## TaCuAgLiTe4 (space group P222)
PBEsol results
CBM effective mass: 0.92 m_0

## BiSnAg2 (space group P3m1)
PBEsol results
formation enthalpy: 0.04 eV/atom

## CsCl-type CsBr (space group Pm-3m)
GW (G0W0@r²SCAN) results
calculated band-gap energy: 6.96 eV
experiment: band gap 7.3 eV

## Sc4WMn5 (space group P4/mmm)
PBEsol results
formation enthalpy: 0.09 eV/atom

## Ru2SiGe (space group Fm-3m)
PBEsol results
volume per atom: 13.0 Å³ per atom

## Ti5Pt3 (space group P4/mmm)
r²SCAN results
density of states within about 0.2 eV of the Fermi energy: 0.903 states/eV per atom

## In2Rh4CaBa (space group P2/m)
PET-OMat-S (machine-learned potential) results
bulk modulus B0: 60 GPa

## UBiTe (space group P4/nmm), +1% biaxial strain in the (001) plane
mBEEF results
magnetic moment: 0.93 μ_B/atom
experiment: unstrained UBiTe (P4/nmm): saturation moment per atom 0.7333 μB (single crystal, along c, 2 K, VSM magnetisation against field)

## BaVCoP2 (space group I-4m2)
MN15-L results
remark: doubtful
density of states within about 0.2 eV of the Fermi energy: 0.596 states/eV per atom
max. atomic spin moment ms: 2.056 Bohr magnetons

## Cu4NiCo5 (space group P3m1)
PBEsol results
magnetic moment: 0.83 μ_B/atom

## Pb3Sn2CdS6 (space group C2/m)
PBEsol results
mean Cd-site bond distance (CN = 6): 2.761 angstrom

## PbGeAs2 (space group I-42d)
MACE-MPA-0 (machine-learned potential) results
remark: doubtful: it relaxed to a cell whose proportions differ from the given one's by over 8%
volume per atom: 27.8 Å³ per atom